Task: estimate the HSE result for tetragonal Y2Sb (space group P4/nmm).
Answer: volume per atom 28.1 Å^3/atom

Q: What does GGA-PBEsol give for orthorhombic HfTi2O (space group Cmmm)?
A: The volume per atom is 14.2 Å^3/atom.

Task: estimate the HSE result for hexagonal YZrB4 (space group P6/mmm).
Answer: volume per atom 11.0 Å^3/atom

Q: What does HSE give for tetragonal LiHg2BSe4 (space group I-4) (biaxial ε_∥ = +3%, (001) plane)?
A: The volume per atom is 23.5 Å^3/atom.

In the lab, unstrained CdSe (P63mc) shows a volume of 28.05 Å³/atom (diffraction).
Q: What does PET-OMAD-S (machine-learned potential) give for wurtzite CdSe (space group P6_3mc) (biaxial ε_∥ = +1.6%, (11-20) plane)?
A: The volume per atom is 28.6 Å^3/atom.

Q: What does DFT-LDA give for tetragonal Hg2SnGeP4 (space group I-4)?
A: The volume per atom is 23.3 Å^3/atom.

In the lab, unstrained NbPt2 (Immm) shows a volume of 15.60 Å³/atom (diffraction).
Q: What does HSE give for NbPt2 (space group Immm) (+3% uniaxial strain along [010])?
A: The volume per atom is 15.8 Å^3/atom.

Q: What does BEEF-vdW give for monoclinic CsKO2Cl (space group Cm)?
A: The volume per atom is 29.5 Å^3/atom.

Q: What does r²SCAN give for tetragonal LaSc2Ga2 (space group I4/mmm)?
A: The volume per atom is 24.2 Å^3/atom.

Q: What does mBEEF give for tetragonal Cu2AlBSe4 (space group I-4)?
A: The volume per atom is 19.2 Å^3/atom.

Task: estimate the DFT-LDA result for rhombohedral TiTa4 (space group R-3m) (biaxial ε_∥ = -1.2%, (0001) plane).
Answer: volume per atom 16.8 Å^3/atom

Q: What does r²SCAN give for monoclinic Sr2AlTaO6 (space group C2/m) (remark: doubtful)?
A: The volume per atom is 11.8 Å^3/atom.